nitrogen (N) (P6_3/mmc), under uniaxial strain of +3% in the [11-20] direction / DD-PBE0 / theoretical minimum direct energy gap: 14.58 eV [lab value: N2 (Pa-3): optical gap = 8.5 eV (film, 6 K, VUV absorption)]
SrMoSe4 (strontium molybdenum selenide) (I4_1/a) / HSE06 hybrid DFT / theoretical minimum direct energy gap: 1.044 eV
CsLiZnSe2 (cesium lithium zinc selenide) (I-4m2) / HLE17 / theoretical minimum direct energy gap: 2.779 eV
YGa4N5 (yttrium gallium nitride) (I4/m), lattice fixed to that of ScGa4N5 / DFT-LDA / theoretical minimum direct energy gap: 1.083 eV
KMgCuS2 (potassium magnesium copper sulfide) (P2/c), under 3 GPa / r2SCAN meta-GGA / theoretical minimum direct energy gap: 2.370 eV
magnesium telluride (MgTe) (F-43m), uniaxial ε_[001] = +2%, ε_⊥ = 0 / LAK / theoretical minimum direct energy gap: 3.076 eV [lab value: unstrained MgTe (F-43m): band gap = 3.5 eV (quoted in the Experimental column of Table 1)]
B7NP6 (I-4m2) / AM05 / theoretical minimum direct energy gap: 0.459 eV
HgMg2SSe2 (P3m1) / Hartree-Fock / theoretical minimum direct energy gap: 7.392 eV
ordered Mg0.8Zn0.2S0.6Se0.4 (R3m) / optPBE-vdW / theoretical minimum direct energy gap: 2.126 eV
ordered Mg0.5Cd0.25Zn0.25O (P-4m2), under 8 GPa / evGW0@r²SCAN / theoretical minimum direct energy gap: 3.645 eV
MgLa2O4 (magnesium lanthanum oxide) (Imma) / HSE06 hybrid DFT / theoretical minimum direct energy gap: 4.540 eV / Hill shear modulus: 47.03 GPa / Young's modulus (Voigt–Reuss–Hill average): 121.5 GPa / isotropic Poisson ratio (VRH): 0.292 / polycrystalline longitudinal sound velocity: 5.402 km/s / transverse elastic wave velocity in the polycrystal: 2.929 km/s
ordered Hf0.25Zr0.5Ti0.25O2 (P-42m), (100) plane strained biaxially by +1% / HSE06 hybrid DFT / theoretical minimum direct energy gap: 5.107 eV